We ran LDA on HfNbCSb (P63mc, hexagonal) and found that its volume is 16.0 Å³/atom.

We ran r2SCAN on B2NP (P-4m2, tetragonal) and found that its theoretical band gap is 1.50 eV.

We ran SevenNet-0 (machine-learned potential) on AuIn3Sb2Te2 (P-4m2) and found that its elastic constant C44 is 10.90 GPa, its Poisson's ratio (Hill average) is 0.382, its longitudinal speed of sound in a polycrystal is 2.865 km/s, its transverse speed of sound in a polycrystal is 1.251 km/s and its elastic Debye temperature is 127.6 K.

When cadmium diarsenide (I4122, tetragonal) (-1.5% biaxial strain parallel to (110)) is calculated with PET-OMat-S (machine-learned potential) (remark: without LO-TO splitting), the top optical phonon is 245 cm-1.

When HfNiGa (I4mm, tetragonal) is calculated with r2SCAN+rVV10, the energy of formation is -0.43 eV/atom.

When In4N2PAs (I-4, tetragonal) (+3% biaxial strain parallel to (001)) is calculated with r2SCAN, the lowest optical phonon at the zone centre (negative if imaginary) is 75.63 cm⁻¹.

We ran PBEsol on YCuOS (R-3m) and found that its elastic constant C13 is 77.06 GPa, its elastic constant C33 is 210.1 GPa, its elastic constant C44 is 53.67 GPa, its Poisson's ratio (Hill average) is 0.304, its longitudinal speed of sound in a polycrystal is 5.999 km/s and its transverse speed of sound in a polycrystal is 3.181 km/s.

We ran RPA@r2SCAN on TiVB4 (Immm, orthorhombic) and found that its energy of formation is -0.88 eV/atom.

We ran r2SCAN on ordered KI0.25Cl1.75 (P1, triclinic) and found that its mean electronic relative permittivity is 3.175 and its long-wavelength refractive index (mean over directions) is 1.782.

We ran LDA on CoSi2 (I4/mcm) and found that its lowest optical phonon at the zone centre (negative if imaginary) is 176.3 cm⁻¹.

We ran GFN1-xTB (tight binding) on B1 aluminum arsenide and found that its energy relative to the zinc blende structure is -87.63 meV/atom.

We ran PBEsol on CaInAl (P-62m, hexagonal) and found that its volume is 24.2 Å³/atom.

When CrB-type YGe (+1.6% biaxial strain parallel to (001)) is calculated with PBEsol, the volume is 22.5 Å³/atom.

We ran LDA on Ba2SrGa2 (P-3m1, trigonal) and found that its energy of formation is -0.30 eV/atom.

We ran r2SCAN on NaCd2GaSe4 (I-4) and found that its hole mass (harmonic mean over directions) is 0.441 m_e.

When Tl2ZrF6 (P-3m1, trigonal) (under biaxial strain of +3% in the (0001) plane, other dimensions fixed) is calculated with PBEsol (remark: without LO-TO splitting), the top optical phonon is 558 cm-1.

When ZrZnGa2 (P4/mmm, tetragonal) is calculated with PBEsol, the elastic constant C13 is 67.53 GPa, the elastic constant C33 is 219.9 GPa, the elastic constant C44 is 70.61 GPa, the Poisson's ratio (Hill average) is 0.239, the longitudinal speed of sound in a polycrystal is 5.257 km/s and the transverse speed of sound in a polycrystal is 3.080 km/s.

We ran HSE06 on Pt (Fm-3m) (+0.75% biaxial strain in the (111) plane) and found that its theoretical band gap is 0.00 eV. As measured, unstrained Pt (Fm-3m) has a band gap of 0 eV (a metal, no gap).

When NbAg2Au (I4/mmm, tetragonal) is calculated with r2SCAN, the theoretical band gap is 0.00 eV.

We ran EAM (force field) on PtAgCu (I4mm, tetragonal) (remark: doubtful: it relaxed to a cell whose proportions differ from the given one's by over 8%) and found that its volume is 14.3 Å³/atom.

We ran LDA on RaPbSO6 (P312, trigonal) (remark: doubtful) and found that its hole mass (harmonic mean over directions) is 5.050 m_e.

When wurtz-stannite copper zinc silicon sulfide (uniaxially strained by +0.75% along [001]) is calculated with r2SCAN, the longest distance from Zn to its first shell of neighbours is 2.366 Å and the mean transverse strain is -0.180 %.

When TaNb2HfC4 (P3m1) is calculated with r2SCAN, the volume is 13.6 Å³/atom.

We ran HSE06 on Sr4N2HI (R-3m, rhombohedral) and found that its volume is 23.3 Å³/atom.